DFT results

According to HSEsol, α-silicon nitride in P31c has a calculated band gap E$_{g}$ of 5.96 eV. As measured, it has an optical gap of 5.6 eV (powder, diffuse reflectance edge).